Crystal, Symmetry, expt., Functional, Remark, Result
TlWO3, "I41/a, No. 88", -, r²SCAN+U, -, highest magnetic moment on any atom 0.43 Bohr magnetons; magnetisation μ0M 0.14 T; magnitude of the spin polarization at the Fermi level 71 %; magnetic energy difference ΔE = E_other − EFM (lowest-energy other order) 23 meV per magnetic atom
Mg5Fe2O8, P-3m1, -, DFT-r2SCAN, -, highest magnetic moment on any atom 3.47 Bohr magnetons; magnetisation μ0M 0.00 T; magnetic energy difference ΔE = E_other − EFM (lowest-energy other order) -340 meV per magnetic atom
YFe2AlC, "Cmcm, No. 63", -, DFT-r2SCAN, -, highest magnetic moment on any atom 1.96 Bohr magnetons; magnetisation μ0M 0.00 T; magnitude of the spin polarization at the Fermi level 0.00 %; magnetic energy difference ΔE = E_other − EFM (lowest-energy other order) -141 meV per magnetic atom
Cr6Ru, "Fmmm, No. 69", -, DFT-r2SCAN, -, highest magnetic moment on any atom 2.58 Bohr magnetons; magnetisation μ0M 0.00 T; magnitude of the spin polarization at the Fermi level 0.00 %
ZrTi2Nb, "Fm-3m, No. 225", -, DFT-r2SCAN, -, highest magnetic moment on any atom 1.28 Bohr magnetons; magnetisation μ0M 0.00 T; magnitude of the spin polarization at the Fermi level 0.00 %; magnetic energy difference ΔE = E_other − EFM (lowest-energy other order) -95 meV per magnetic atom
Y3NiO6, "P21/c, No. 14", -, r²SCAN+U, the magnetic order is undecided, highest magnetic moment on any atom 1.10 Bohr magnetons; magnetisation μ0M 0.09 T; magnetic energy difference ΔE = E_other − EFM (lowest-energy other order) 0.0 meV per magnetic atom
AgMoO(PO4), "C2/c, No. 15", -, r²SCAN+U, -, highest magnetic moment on any atom 1.14 Bohr magnetons; magnetisation μ0M 0.00 T; magnetic energy difference ΔE = E_other − EFM (lowest-energy other order) -2 meV per magnetic atom
TiCr2In, "P4mm, No. 99", -, DFT-r2SCAN, the magnetic order is undecided, highest magnetic moment on any atom 3.00 Bohr magnetons; magnetisation μ0M 0.00 T; magnitude of the spin polarization at the Fermi level 0.00 %
BaCr2As2, "I4/mmm, No. 139", "ordered moment = 1.88 μB (ThCr2Si2 type tetragonal, for Cr, 2 K, powder neutron diffraction)", DFT-r2SCAN, -, highest magnetic moment on any atom 3.17 Bohr magnetons; magnetisation μ0M 0.00 T; magnitude of the spin polarization at the Fermi level 0.00 %; magnetic energy difference ΔE = E_other − EFM (lowest-energy other order) -134 meV per magnetic atom
Ba3V4Ag3, "C2/m, No. 12", -, DFT-r2SCAN, -, highest magnetic moment on any atom 1.57 Bohr magnetons; magnetisation μ0M 0.03 T; magnitude of the spin polarization at the Fermi level 4 %
CoRu3Ga4, "P4/mmm, No. 123", -, DFT-r2SCAN, -, highest magnetic moment on any atom 0.89 Bohr magnetons; magnetisation μ0M 0.00 T; magnitude of the spin polarization at the Fermi level 0.00 %; magnetic energy difference ΔE = E_other − EFM (lowest-energy other order) -14 meV per magnetic atom
Sc6Si, "P21, No. 4", -, DFT-r2SCAN, the magnetic order is undecided, highest magnetic moment on any atom 0.47 Bohr magnetons; magnetisation μ0M 0.18 T; magnitude of the spin polarization at the Fermi level 4 %; magnetic energy difference ΔE = E_other − EFM (lowest-energy other order) 0.0 meV per magnetic atom
Mn4GeSe2, "I4/mmm, No. 139", -, DFT-r2SCAN, -, highest magnetic moment on any atom 4.03 Bohr magnetons; magnetisation μ0M 0.00 T; magnetic energy difference ΔE = E_other − EFM (lowest-energy other order) -367 meV per magnetic atom
LiMn2FeO4, "I-42m, No. 121", -, r²SCAN+U, -, highest magnetic moment on any atom 3.97 Bohr magnetons; magnetisation μ0M 0.60 T; magnetic energy difference ΔE = E_other − EFM (lowest-energy other order) -239 meV per magnetic atom
MnC6O2N10H8, "Aea2, No. 41", -, r²SCAN+rVV10, -, highest magnetic moment on any atom 4.16 Bohr magnetons; magnetisation μ0M 0.00 T; magnetic energy difference ΔE = E_other − EFM (lowest-energy other order) -5 meV per magnetic atom
NiScSe, "P-1, No. 2", -, r²SCAN+rVV10, the magnetic order is undecided, highest magnetic moment on any atom 0.51 Bohr magnetons; magnetisation μ0M 0.05 T; magnitude of the spin polarization at the Fermi level 32 %; magnetic energy difference ΔE = E_other − EFM (lowest-energy other order) 0.0 meV per magnetic atom
NiFeHfO5, "P21/c, No. 14", -, r²SCAN+U, -, highest magnetic moment on any atom 3.87 Bohr magnetons; magnetisation μ0M 0.00 T; magnetic energy difference ΔE = E_other − EFM (lowest-energy other order) -62 meV per magnetic atom
Fe2AlGe, "I4/mmm, No. 139", -, DFT-r2SCAN, -, highest magnetic moment on any atom 2.24 Bohr magnetons; magnetisation μ0M 0.00 T; magnitude of the spin polarization at the Fermi level 0.00 %; magnetic energy difference ΔE = E_other − EFM (lowest-energy other order) -122 meV per magnetic atom
MnFe5, F-43m, -, revTPSS, -, highest magnetic moment on any atom 3.29 Bohr magnetons; magnetisation μ0M 1.03 T; magnitude of the spin polarization at the Fermi level 21 %; magnetic energy difference ΔE = E_other − EFM (lowest-energy other order) -32 meV per magnetic atom
CmPS3, P212121, -, r²SCAN+rVV10, -, highest magnetic moment on any atom 6.69 Bohr magnetons; magnetisation μ0M 0.00 T; magnetic energy difference ΔE = E_other − EFM (lowest-energy other order) -2 meV per magnetic atom
MgCd2FeSn2O8, "P2221, No. 17", -, r²SCAN+U, -, highest magnetic moment on any atom 3.48 Bohr magnetons; magnetisation μ0M 0.00 T; magnetic energy difference ΔE = E_other − EFM (lowest-energy other order) -2 meV per magnetic atom
V2AuGe, "P-1, No. 2", -, DFT-r2SCAN, -, highest magnetic moment on any atom 1.54 Bohr magnetons; magnetisation μ0M 0.00 T; magnitude of the spin polarization at the Fermi level 3 %
Zr2Fe17, "P63/mmc, No. 194", -, DFT-r2SCAN, -, highest magnetic moment on any atom 2.88 Bohr magnetons; magnetisation μ0M 1.96 T; magnitude of the spin polarization at the Fermi level 39 %; magnetic energy difference ΔE = E_other − EFM (lowest-energy other order) 85 meV per magnetic atom
FeBSe3, "Pmm2, No. 25", -, r²SCAN+rVV10, -, highest magnetic moment on any atom 2.68 Bohr magnetons; magnetisation μ0M 0.00 T; magnitude of the spin polarization at the Fermi level 0.00 %
In2RuO6, P212121, -, DFT-HSE06, -, highest magnetic moment on any atom 0.98 Bohr magnetons; magnetisation μ0M 0.00 T; magnetic energy difference ΔE = E_other − EFM (lowest-energy other order) -9 meV per magnetic atom
CuMgFeO4, "Imma, No. 74", -, r²SCAN+U, -, highest magnetic moment on any atom 4.02 Bohr magnetons; magnetisation μ0M 0.00 T; magnetic energy difference ΔE = E_other − EFM (lowest-energy other order) -4 meV per magnetic atom
Cu3O4, "Pnnm, No. 58", -, DFT-r2SCAN, -, highest magnetic moment on any atom 0.25 Bohr magnetons; magnetisation μ0M 0.15 T; magnitude of the spin polarization at the Fermi level 95 %; magnetic energy difference ΔE = E_other − EFM (lowest-energy other order) 5.4 meV per magnetic atom
Ni2Cr2Se5, C2/c, -, r²SCAN+rVV10, -, highest magnetic moment on any atom 2.80 Bohr magnetons; magnetisation μ0M 0.00 T; magnetic energy difference ΔE = E_other − EFM (lowest-energy other order) -85 meV per magnetic atom
Hf2VRu3, "P-3m1, No. 164", -, DFT-r2SCAN, -, highest magnetic moment on any atom 1.30 Bohr magnetons; magnetisation μ0M 0.00 T; magnitude of the spin polarization at the Fermi level 0.00 %; magnetic energy difference ΔE = E_other − EFM (lowest-energy other order) -75 meV per magnetic atom
Ba4ZnScRuMoO12, "Pmmn, No. 59", -, HSE06+D3, -, highest magnetic moment on any atom 1.57 Bohr magnetons; magnetisation μ0M 0.00 T; magnetic energy difference ΔE = E_other − EFM (lowest-energy other order) -20 meV per magnetic atom
NaMoO2, R-3m, -, DFT-r2SCAN, -, highest magnetic moment on any atom 0.75 Bohr magnetons; magnetisation μ0M 0.00 T; magnitude of the spin polarization at the Fermi level 0.00 %; magnetic energy difference ΔE = E_other − EFM (lowest-energy other order) -29 meV per magnetic atom
In2VAsSe6, P21/m, -, r²SCAN+rVV10, the magnetic order is undecided, highest magnetic moment on any atom 1.78 Bohr magnetons; magnetisation μ0M 0.09 T; magnitude of the spin polarization at the Fermi level 77 %; magnetic energy difference ΔE = E_other − EFM (lowest-energy other order) 1 meV per magnetic atom